PBE+U run on orthorhombic Eu₃Pd₄As₄ in No. 47 finished: maximum atom-resolved spin moment = 6.720 μB
HSE06@PBE run on monoclinic ordered GeS₀.₅Se₀.₅ in No. 11, strained +1.5% in shear between [100] and [010] (remark: doubtful: the step to a band edge, which was taken from another method's bands, may not hold here) finished: theoretical E_g (direct) = 1.599 eV; vs experimental value: unstrained GeS0.5Se0.5 (alloy, Pnma): smallest direct gap 1.38 eV (polarised absorption and photoreflectance)
PBEsol run on HfTi3Si8 in C222, +2% biaxial strain in the (001) plane, other dimensions held finished: average nearest-neighbour interatomic distance = 2.579 angstrom, distance from hafnium to the closest atom in its first coordination shell = 2.669 angstrom, longest Hf–neighbour distance in the first coordination sphere = 2.898 angstrom
PBE+U run on monoclinic Ag₅VF₈ in No. 5 finished: maximum atom-resolved spin moment = 1.900 μB
r2SCAN+D3(BJ)-ATM run on Hf3ZrN2 in Cc (remark: doubtful: it includes the strain energy of another functional's geometry) finished: ΔH_f = -1.40 eV/atom
HSE06 run on CuAu-I ordered GaInAs2 in P-4m2, at 1.5 GPa finished: theoretical E_g (direct) = 0.801 eV; vs experimental value: Ga0.5In0.5As (alloy, F-43m) at ambient pressure: band gap 0.81 eV
WC run on La2Y2Lu2O9 in P3m1, +2.4% uniaxial strain along [0001] finished: theoretical E_g (direct) = 3.651 eV
PBE run on monoclinic NbMoS₄ in No. 6 finished: near-Fermi-level density of states (DOS, window half-width ≈ 0.2 eV) = 0.468 states/eV per atom
PBEsol run on monoclinic InGaAlSb₃ in No. 8 finished: density = 5.197 g/cm³, average nearest-neighbour interatomic distance = 2.680 angstrom, unit-cell parameter a = 14.68 angstrom, b-axis length = 4.431 angstrom, lattice constant c = 6.263 angstrom, lattice parameter β (conventional cell) = 115.2 deg
PET-MAD-S 1.6 (machine-learned potential) run on rhombohedral Ti₄MoC₂N₃ in No. 160 finished: stiffness matrix element C44 = 162.9 GPa, Poisson's ratio (Voigt–Reuss–Hill average) = 0.266, longitudinal wave speed c_L in a polycrystal = 8.687 km s⁻¹, speed of sound (shear waves, polycrystal) = 4.905 km s⁻¹, Debye temperature from elastic constants = 757.1 K
PBEsol run on wurtzite CdS, uniaxial [112̄0] strain of +3% finished: energy relative to the unstrained structure = 3.232 meV atom⁻¹, σ_uniaxial (tensile > 0) = 1.466 GPa
r²SCAN run on HfTi3TaN5 in R3m finished: near-Fermi-level density of states (DOS, window half-width ≈ 0.2 eV) = 0.390 states/eV per atom